HSEsol run on Al2In4P5As (#156), +0.8% biaxial strain in the (0001) plane finished: theoretical direct band gap = 1.467 eV
r²SCAN run on cobalt distannide (#140), -0.75% uniaxial strain along [001] finished: average DOS within approximately ±0.2 eV of the Fermi level = 0.439 states/eV per atom, strain energy = 0.513 meV atom⁻¹, uniaxial normal stress (compression negative) = -1.395 GPa
PET-OMat-S (machine-learned potential) run on Sn2CrO6 (#136) finished: polycrystalline shear modulus in the Voigt-Reuss-Hill approximation = 59.22 GPa, Hill Young's modulus E_H = 160.4 GPa, c11 = 204.0 GPa, c12 = 181.9 GPa, c13 = 131.5 GPa, c33 = 370.5 GPa
r²SCAN run on scheelite strontium tungstate (#88), +1.5% uniaxial strain along [110] finished: strain energy = 0.998 meV atom⁻¹, uniaxial normal stress (compression negative) = 1.481 GPa
r²SCAN run on In3AlNAs3 (P3m1) finished: polycrystalline shear modulus in the Voigt-Reuss-Hill approximation = 31.01 GPa, Hill Young's modulus E_H = 81.17 GPa, c11 = 110.6 GPa, c12 = 52.17 GPa, c13 = 42.42 GPa, c33 = 142.9 GPa
r²SCAN+rVV10 run on ZrCuAl (Imma) finished: formation energy = -0.5 eV per atom
GGA-PBEsol run on Ca3BaO4 (#221) finished: volume per atom = 16 Å3/atom
r²SCAN run on monoclinic Ga2S3 (Cc), +3.6% biaxial strain in the (001) plane finished: volume per atom = 23 Å3/atom; vs observed: unstrained Ga2S3 (Cc): volume 21.34 Å³/atom (294 K, diffraction)
GGA-PBEsol run on HgIn4P4Se (R3m) (remark: doubtful: the gap is so narrow that the bands may be inverted) finished: CBM effective mass = 0.03 m0
B3LYP run on Sr2SnH8 (C2/m) finished: theoretical direct band gap = 4.031 eV
MGGAC run on C2ClNO (#2), at 1 GPa finished: CBM effective mass = 3.57 m0
GGA-PBEsol run on MoSc2O6 (#121) finished: harmonic average of the effective mass of holes over crystal directions = 1.888 m0
r²SCAN run on AgNaI6 (#2) finished: CBM effective mass = 1.21 m0
GGA-PBEsol run on Cd5MgSTe5 (Pmm2) finished: harmonic average of the effective mass of holes over crystal directions = 0.205 m0, median optical transition energy = 4.383 eV
vdW-DF-cx run on Au3PS4 (#215) finished: softest optical mode frequency at q = 0 (negative if unstable) = -40.60 1/cm
BEEF-vdW run on Rb2CuAuC4 (P4/mmm) finished: volume per atom = 27 Å3/atom